Computed values

Compound  Symmetry  Case  Theory  Remark  Calculated band gap [eV]  expt.
Be4SO3  Amm2  -2% biaxial strain in the (001) plane  HISS  -  4.78  -
SC16 GaAs  Pa-3  +0.75% biaxial strain in the (111) plane  HSE06  -  0.00  unstrained GaAs (sphalerite, F-43m): band gap = 1.42 eV (298 K)
Ti3C  Cmmm, #65  -  HSE06  -  0.00  -
FeSi  Pm-3m  -2% biaxial strain in the (110) plane  HSE12s  -  0.00  unstrained FeSi (cubic, P213): band gap = 0.06 eV (approximate, below 100 K; gap closes at higher temperature)
MgAl2GeN4  I-42m, #121  -  r²SCANh  -  4.68  -
ordered Cs0.5Rb0.5K0.75Na0.25S  Fmm2, #42  -  HSE06  -  3.19  -
Tl2SeBr6  I4/m, #87  -  r²SCAN  -  1.96  -
Mg2Zn3Al  R-3m, #166  (0001) biaxial strain, ε = +1.6%  N12  -  0.00  -
ordered Ag2Si0.5Ge0.5SeS2  Cm, #8  -  HSE06  -  0.99  -
CsRbAsBr5  Imm2, #44  -  r²SCAN+D3(BJ)  -  2.81  -
ordered GaAs0.5Sb0.5  P3m1, #156  external pressure of 8 GPa  GAM  -  0.00  GaAs0.5Sb0.5 (alloy, F-43m) at ambient pressure: band gap = 0.81 eV
thortveitite (Sc2Si2O7)  -  +1% [001] uniaxial strain, lateral dimensions fixed  r²SCAN  -  4.91  -
RbIn2IBr2  I4/mmm, #139  -  HSE06  -  2.72  -
NiZnTe  F-43m, #216  -  HSE06  -  0.00  -
RbCa2Cl5  Immm  +1.2% shear strain between [010] and [100]  r²SCAN  -  5.36  -
Th2NAsO  P3m1, #156  (0001) biaxial strain, ε = +1.5%  LDA (VWN)  -  0.89  -
ZnAlAsS  R3m, #160  -  WC  -  1.35  -
HgCN2  P21/c, #14  (010) biaxial strain, ε = -1.5%  HSE06  -  3.15  -
NbNi3  Pmmn, #59  -  BLYP  -  0.00  -
Cu3BiS4  I-42m  -  HISS  -  0.00  -
WMoIrCo  Pmmm, #47  under biaxial strain of +2.4% in the (001) plane, other dimensions fixed  HSE06  -  0.00  -
SrClBr  P4/nmm, #129  -  PBEsol  -  4.19  -
ordered Ga0.25Al0.75Sb0.75As0.25  R3m, #160  -  BLYP  -  0.20  -
LiNbO3-type ZnSnO3  R3c, #161  -  HSE06  -  3.14  band gap = 3.4 eV
Sc2ZrAlN  P4/mmm, #123  -  LDA  -  0.00  -
Ga3SeS  P2/m, #10  -  LDA  -  0.00  -
LuClI2  P21/m, #11  -  mTASK  -  4.17  -
VNi5  P4/mmm, #123  -  r²SCAN  -  0.00  -
LiAuS  Cmcm, #63  -  r²SCAN  doubtful: it relaxed to a cell whose proportions differ from the given one's by over 8%  2.02  -
CdSiP2  I-42d  -1.5% biaxial strain in the (001) plane  r²SCAN0  -  2.97  unstrained CdSiP2 (I-42d): band gap = 2.2 eV
Cs3RbTe2  P-4m2  -1.5% biaxial strain in the (001) plane  DD-RSH-CAM+SOC  -  3.49  -
CsCaInBr2Cl4  C2, #5  -  HSE06  -  4.64  -